Computed values

Task: estimate the GGA-PBEsol result for B3 AlP (at 1.5 GPa).
Answer: length of lattice vector a 5.439 Å, density ρ 2.393 g/cm3, average nearest-neighbor distance 2.355 Å, d_min(P–first shell) 2.355 Å, maximum distance from P to its first-shell neighbors 2.355 Å and relative volume change -1.659 %
Experiment gives AlP (F-43m) at ambient pressure a = 5.47 Å (300 K). Experiment gives AlP (cubic, F-43m) at ambient pressure a density of 2.4 g/cm³ (300 K).

Q: What does GGA-PBEsol give for ceria (CeO2) ((001)-plane biaxial strain: +2.25%)?
A: The frequency of the lowest Γ-point optical mode (negative values denote imaginary frequencies) is 252.0 cm^-1.

Task: estimate the GGA-PBEsol result for NbC in P-6m2.
Answer: density of states within about 0.2 eV of the Fermi energy 0.802 states/eV per atom, ⟨v_F⟩ 3.736 10⁵ m/s, isotropically averaged Drude plasma energy 5.500 eV, intraband plasma energy for polarisation parallel to the basal plane 5.641 eV, ħω_p,c 5.205 eV and directionally averaged resistivity–mean free path product 6.977 10⁻¹⁶ Ω m²

Task: estimate the DFT-LDA result for NaPCO in R3m.
Answer: mean atomic volume 18.5 Å³/atom

Task: estimate the HSE06@PBE result for sphalerite (ZnS) (ε_[001] = -1.5%, uniaxial).
Answer: calculated bandgap energy 3.37 eV
Experiment gives unstrained ZnS (β, F-43m) a band gap of 3.66 eV.

Q: What does r²SCAN give for MoSi2-type TaNi2 (ε_[110] = +1%, uniaxial)?
A: The density of states within about 0.2 eV of the Fermi energy is 0.392 states/eV per atom, the ⟨v_F⟩ is 4.517 10⁵ m/s, the isotropically averaged Drude plasma energy is 4.292 eV and the directionally averaged resistivity–mean free path product is 13.38 10⁻¹⁶ Ω m².

Task: estimate the GGA-PBE result for SrGa2 in P6/mmm.
Answer: mean atomic volume 26.7 Å³/atom

Task: estimate the GGA-PBEsol result for tr3-CaSi2 (at 1 GPa).
Answer: mean atomic volume 21.6 Å³/atom
When CaSi2 (P-3m1) at ambient pressure is measured, the volume is 22.25 Å³/atom (diffraction).

Task: estimate the PET-OMat-S (machine-learned potential) result for B1 LiCl ((001) plane strained biaxially by +3.6%, remaining dimensions unchanged).
Answer: strain energy 8.673 meV per atom and average in-plane stress (σ_xx + σ_yy)/2 (tensile > 0) 2.029 GPa

Q: What does r²SCAN give for Ta2Si in I4/mcm?
A: The room-temperature resistivity is 36.0 μΩ-cm.
In experiments on Ta2Si (I4/mcm), the resistivity is 124 μΩ cm (293 K).

Q: What does r²SCAN give for Cs4ClF3 in Pm-3m?
A: The effective mass of electrons is 0.43 m0.

Q: What does GGA-PBEsol give for AgSb in P-6m2?
A: The density ρ is 8.632 g/cm3, the average nearest-neighbor distance is 2.981 Å, the length of lattice vector a is 3.355 Å, the c-axis length is 4.531 Å and the ⟨d⟩ from the Sb site to its 12 NNs is 3.168 Å.

Q: What does r2SCANh give for wurtzite CdS?
A: The calculated bandgap energy is 2.29 eV.
Measurements on it find a band gap of 2.5 eV (298 K).

Q: What does r²SCAN give for CuZnN in F-43m?
A: The ΔH_f is 0.43 eV atom⁻¹.

Task: estimate the AM05 result for 2H-CuInO2 in P63/mmc.
Answer: mean atomic volume 13.9 Å³/atom
Experiment gives CuInO2 (R-3m) a volume of 13.60 Å³/atom (diffraction).

Q: What does GGA-PBEsol give for MgZnO2 in R-3m ((11-20)-plane biaxial strain: -0.75%)?
A: The c-axis length is 14.51 Å, the density ρ is 5.347 g/cm3, the average nearest-neighbor distance is 2.096 Å, the d_min(Zn–first shell) is 2.123 Å, the maximum distance from Zn to its first-shell neighbors is 2.139 Å and the strain along the (11-20) plane normal is 0.524 %.